Calculated properties

- half-Heusler TiCoSb in F-43m, no. 216, (001)-plane biaxial strain: -0.75%: GW (G0W0 from PBE) calculated E_g^dir 2.115 eV
- CoHgC4N4Se3S in P1, no. 1: PBEsol B_0 7 GPa
- TiSiC2 in P-4m2, no. 115: r²SCAN (remark: without LO-TO splitting) ω_max(Γ) 774 cm⁻¹
- Hf-Pd-Cu-In compound HfPdCuIn in Imm2, no. 44: vdW-DF2 DOS near E_F (about ±0.4 eV) 0.460 states/eV per atom
- ordered Ga0.2Al0.8Sb in I-4m2, no. 119: PET-OMAD-S+D3(BJ) (machine-learned potential) formation energy -0.04 eV per atom
- Sc3As2S in P-3m1, no. 164, (0001)-plane biaxial strain: +1.2%: r²SCAN (remark: without LO-TO splitting) ω_max(Γ) 286 cm⁻¹
- CaMgAgAuCd in C2221: MS1 DOS near E_F (about ±0.2 eV) 0.452 states/eV per atom
- rutile VO2 in P42/mnm, at 10 GPa: r²SCAN net magnetic moment μ 0.33 μ_B/atom
- W2Se3Te in P3m1, +3% biaxial strain in the (0001) plane, other dimensions held: GW (G0W0 from PBEsol) calculated E_g^dir 1.155 eV
- potassium lithium arsenide (K2LiAs) in R3m, no. 160, lattice fixed to that of K2LiSb: PBEsol average nearest-neighbor distance 3.208 angstrom, As-site bond length averaged over the 3 nearest neighbours 2.987 angstrom
- Sc-Au-Zn compound Sc2AuZn in P4/mmm, no. 123: HSE06 cell volume per atom 19.1 Å³ per atom
- Hf3TiCN3 in Pm-3m, no. 221: r²SCAN B_0 279 GPa
- ordered In0.5Ga0.5N in P3m1, no. 156, -3% uniaxial deformation along [0001], cell otherwise fixed: HSE06 calculated E_g^dir 1.694 eV, strain-induced change in total energy 12.79 meV atom⁻¹, uniaxial stress (+ tensile, − compressive) -10.03 GPa; vs observed: In0.5Ga0.5N (alloy, wurtzite, P63mc): band gap 1.75 eV (film, 295 K, optical absorption)
- β-GaS in P63/mmc: LDA (remark: without LO-TO splitting) ω_max(Γ) 376 cm⁻¹; vs observed: highest zone-centre phonon 359 cm⁻¹ (layered hexagonal, Raman spectroscopy)
- Ti-Cu compound Ti3Cu2 in I4/mmm, no. 139: EAM (force field) minimum optical phonon frequency ω_min at the Γ point (imaginary modes negative) 141.7 cm⁻¹
- Ga5Sb2As3 in I-4m2: LDA (remark: doubtful: the gap is so narrow that the bands may be crossed or inverted) calculated band gap E_g 0.06 eV; vs observed: GaAs0.6Sb0.4 (alloy, F-43m): band gap 0.95 eV (298 K, E0 transition; flash-evaporated films and bulk samples, optical measurement)